Calculated properties

* Rb2ReI2Br4 [I4/m]: r²SCAN+rVV10 volume 34.5 Å³/atom
* Ni$_4$PtO$_6$ [P2/m, #10]: r²SCAN+rVV10 volume 10.0 Å³/atom
* As$_2$SeS$_2$ [P2$_1$/c, #14]: r²SCAN+rVV10 volume 24.5 Å³/atom
* Li$_2$Ta$_2$CN$_2$ [P6$_3$mc, #186], no spin: DFT (r2SCAN) volume 9.8 Å³/atom
* CaTi$_2$O$_4$ [Cmcm, #63], no spin: r²SCAN+U volume 10.8 Å³/atom; vs experimental value: CaTi2O4 (Cmcm): volume 10.87 Å³/atom (diffraction)
* Ti$_2$WAl [I4/mmm, #139]: DFT (r2SCAN) volume 15.9 Å³/atom
* ZrI2 [P-1]: r²SCAN+D3 volume 32.9 Å³/atom; vs experimental value: ZrI2 (P21/m): volume 31.61 Å³/atom (diffraction)
* LiPrNiSn [F$\bar{4}$3m, #216]: DFT (r2SCAN) volume 18.9 Å³/atom